Computed values

HfGeN2 in C2/m, No. 12 by DFT-PBEsol => D(E) averaged from about 0.2 eV below to about 0.2 eV above EF 0.113 states/eV per atom
LaLuAl2O6 in Pmma, -3.6% biaxial strain in the (010) plane, other dimensions held by DFT-PBE (remark: doubtful) => directional harmonic mean hole mass ⟨1/mh*⟩⁻¹ 1.323 m0
Pb2TiSnO6 in I4mm, No. 107 by DFT-PBEsol => minimum optical phonon frequency ω_min at the Γ point (imaginary modes negative) -68.86 cm⁻¹, average ε∞ 6.837, static refractive index n(0) averaged over directions 2.615, ne − no -0.037
Si2C3 in I-4m2, No. 119, uniaxial [001] strain of -2.4% by DFT-r2SCAN => electron effective mass 0.33 m0
SiO2 in C2/c, No. 15, uniaxial [100] strain of -0.75% by PET-OMAD-S+D3(BJ) (machine-learned potential) => volume 14 Å³/atom; vs lab value: unstrained SiO2 (P3121): volume 12.58 Å³/atom (diffraction)
MoTe2, two-dimensional structure, under an in-plane biaxial strain of +3.6% by HSE06@PBE => E_vac − E_VBM 5.1 eV
delta3-MoN, uniaxial [0001] strain of +2.4% by DFT-PBEsol => average strain perpendicular to the loading direction -0.688 %
Si2AsP, two-dimensional structure, under an in-plane biaxial strain of +4% by DFT-HSE06 (remark: doubtful) => E_vac − E_VBM 6.1 eV
Ca3SiSe in Imma, No. 74 by DFT-PBEsol => Debye temperature ΘD from the average sound velocity 244.6 K
PdNi3 in Cmmm, No. 65, (100) in-plane biaxial strain of -1.2% by MACE-MPA-0 (machine-learned potential) => volume 12 Å³/atom
Ni4ZnO5 in Immm, No. 71, (001) in-plane biaxial strain of -1.5% by DFT-PBEsol => maximum first-shell Ni–neighbour separation r_max 2.089 Å, strain along the (001) plane normal 1.950 %
PVTe4 in Cmmm, No. 65, pressure: 0.5 GPa by DFT-PBE => unit cell dimension a 8.922 Å, length of lattice vector b 8.924 Å, c-axis length 4.207 Å, ρ 5.872 g cm⁻³, mean NN distance 2.689 Å, average distance from the P site to its 6 nearest neighbors 2.774 Å
W3Ru3P2 in Pm by DFT (LDA) => E_f -0.1 eV per atom
Ta3SbO10 in Pmm2, No. 25, uniaxial [001] strain of -1.2% by DFT-PBEsol => unit cell dimension a 3.878 Å, length of lattice vector b 3.854 Å, c-axis length 12.87 Å, ρ 7.118 g cm⁻³, mean NN distance 1.931 Å, minimum distance from O to its nearest neighbors 1.860 Å
Sb2Se2Te, two-dimensional structure by DFT-PBE => E_vac − E_VBM 5.5 eV
wurtzite AlN in P63mc, +0.5% biaxial strain in the (10-10) plane by PW91 => directional harmonic mean hole mass ⟨1/mh*⟩⁻¹ 0.657 m0, total energy per atom referenced to zero strain 0.559 meV atom⁻¹, mean in-plane normal stress in the tension-positive convention 1.971 GPa
L10 AuCu in P4/mmm by PET-OMAD-S (machine-learned potential) => volume 14 Å³/atom; vs lab value: volume 14.39 Å³/atom (diffraction)
TaWS4 in P-6m2, No. 187 by DFT (LDA) => D(E) averaged from about 0.2 eV below to about 0.2 eV above EF 0.391 states/eV per atom
h-BN, uniaxial [11-20] strain of -0.8% by HSE06@PBE => computed energy gap 4.8 eV; vs lab value: unstrained BN (hexagonal, P63/mmc): band gap 5.9 eV (direct)
tetragonal perovskite BaTiO3 by rigid-ion Morse (force field) (remark: doubtful) => volume 13 Å³/atom; vs lab value: volume 12.86 Å³/atom (diffraction)
CaZn2PSb in Pmmm, No. 47 by DFT-PBEsol => D(E) averaged from about 0.2 eV below to about 0.2 eV above EF 0.196 states/eV per atom
antiperovskite Na3OCl, (001) in-plane biaxial strain of -1% by DFT-r2SCAN => minimum optical phonon frequency ω_min at the Γ point (imaginary modes negative) 80.42 cm⁻¹, average ε∞ 2.656, static refractive index n(0) averaged over directions 1.630, ne − no 0.003
RuCo4Si10 in R-3m, No. 166, uniaxial [0001] strain of +1.5% by PET-OMat-S (machine-learned potential) => total energy per atom referenced to zero strain 1.409 meV atom⁻¹, uniaxial stress σ (positive in tension) 2.182 GPa
Cd5S4Se in Cm, +1% biaxial strain in the (010) plane by DFT-r2SCAN => electron effective mass 0.14 m0